Simulation summary

HfTe (I4₁md, tetragonal) | TM | mean atomic volume: 22.7 A^3/atom
Ni6In5Sn (R32) | DFT (r2SCAN) | mean atomic volume: 17.3 A^3/atom
AlVO4 (C2/m) | r2SCAN0 | mean atomic volume: 10.7 A^3/atom
Al₇P₂As₃Sb₂ (R3m, rhombohedral) | DFT (r2SCAN) | mean atomic volume: 23.9 A^3/atom
W₂Mo₂Ir₃Pt (Cmm2, orthorhombic) | DFT (PBEsol) | mean atomic volume: 14.7 A^3/atom
Ca₂AlTaO₆ (Fm3̄m, cubic) | AM05 | mean atomic volume: 11.3 A^3/atom
BaCa3Zn2 (P4mm) | hybrid DFT (HSE06) | mean atomic volume: 34.3 A^3/atom
Fe₅S₄ (I4/m, tetragonal) | DFT (PBEsol) | mean atomic volume: 12.0 A^3/atom
ZrNbSiC (P6₃mc, hexagonal) | r2SCAN+SOC | mean atomic volume: 14.9 A^3/atom
manganese telluride (MnTe) (Cmc2₁, orthorhombic) | DFT (r2SCAN) | mean atomic volume: 31.5 A^3/atom; vs expt.: MnTe (P63/mmc): volume 25.08 Å³/atom (diffraction)
PbB₂SnO₆ (R3̄, rhombohedral), ε_[0001] = +3%, uniaxial | PET-OMAD-S (machine-learned potential) | mean atomic volume: 12.3 A^3/atom
MgAuZn₂Se₄ (I4̄2m, tetragonal), +2.4% isotropic strain within the (001) plane | DFT (PBEsol) | mean atomic volume: 24.2 A^3/atom
LiGeP₂ (I4̄2d, tetragonal) | hybrid DFT (HSE06) | mean atomic volume: 20.5 A^3/atom
Zn3PI3 (Pm) | DFT (r2SCAN) | mean atomic volume: 30.0 A^3/atom
NbPt₂ (Fd3̄m, cubic) | optB86b-vdW | mean atomic volume: 16.6 A^3/atom; vs expt.: NbPt2 (Immm): volume 15.60 Å³/atom (diffraction)
Sc₆Ga₂N (Fm3̄m, cubic) | PET-OMAD-S (machine-learned potential) | mean atomic volume: 18.3 A^3/atom